Computed values

compound & symmetry & experimental value & theory & remark & result \\
\hline
rhombohedral Ga$_4$AlPSb$_4$ & R3m, no. 160 & - & SevenNet-0 (machine-learned potential) & - & G$_{Hill}$ 17.68 GPa; E$_{VRH}$ 46.81 GPa; c$_{11}$ 68.68 GPa; c$_{12}$ 32.28 GPa; c$_{13}$ 30.82 GPa; c$_{33}$ 73.85 GPa \\
orthorhombic Sr$_2$GaSi (strontium gallium silicide) & Amm2, no. 38 & - & r²SCAN & doubtful & λ$_{ep}$ 0.269; electron mean free path λ (300 K) 5.680 nm \\
trigonal Pb$_2$GeSi$_5$ & P3m1, no. 156 & - & r²SCAN & without LO-TO splitting & highest phonon wavenumber at q = 0 (without LO–TO splitting) 448 1/cm \\
tetragonal BAl$_2$PAs$_2$ & I-4m2, no. 119 & - & PBEsol & - & electron band mass 0.37 m₀ \\
monoclinic BaAg$_2$SnS$_2$Te$_2$ & C2, no. 5 & - & LDA & - & formation energy -0.6 eV atom⁻¹ \\
monoclinic Ga$_2$AlB$_3$N$_2$P$_4$ & Cm, no. 8 & - & HSE06 & - & computed lowest direct band-gap energy E$_{dir}$ 1.055 eV \\
HfZrTiTeS5 & P1 & - & BEEF-vdW & - & average volume per atom 25 Å^3/atom \\
RbNa2NbO4 & I-42m & - & r²SCAN & - & ε$_s$ 6 \\
rhombohedral Y$_2$InC (yttrium indium carbide) & R-3m, no. 166 & - & PBEsol & - & B$_0$ 71 GPa \\
Ga2BiSbO8 & Cmmm & - & HSE03 & - & computed lowest direct band-gap energy E$_{dir}$ 1.380 eV \\
orthorhombic In$_2$PSb & Pmn2$_1$, no. 31 & - & r²SCAN & without LO-TO splitting & highest phonon wavenumber at q = 0 (without LO–TO splitting) 307 1/cm \\
Ti2Al & P-62m & - & HSEsol & - & average volume per atom 16 Å^3/atom \\
monoclinic Fr$_2$Cs$_3$NaH$_6$ (francium cesium sodium hydride) & Cm, no. 8 & - & r²SCAN+SOC & - & electron band mass 0.45 m₀ \\
ZrTiMo & I4mm & - & r²SCAN & - & ρ$_{0λ}$ within the basal plane 7.010 10⁻¹⁶ Ω m²; ρ × λ parallel to the c axis 13.38 10⁻¹⁶ Ω m² \\
hexagonal TaSi$_2$ & - & volume 14.47 Å³/atom (diffraction) & MS-PBEl & - & average volume per atom 14 Å^3/atom \\
trigonal NaInSnF$_6$ (sodium indium tin fluoride) & P312, no. 149 & - & WC & without LO-TO splitting & highest phonon wavenumber at q = 0 (without LO–TO splitting) 501 1/cm \\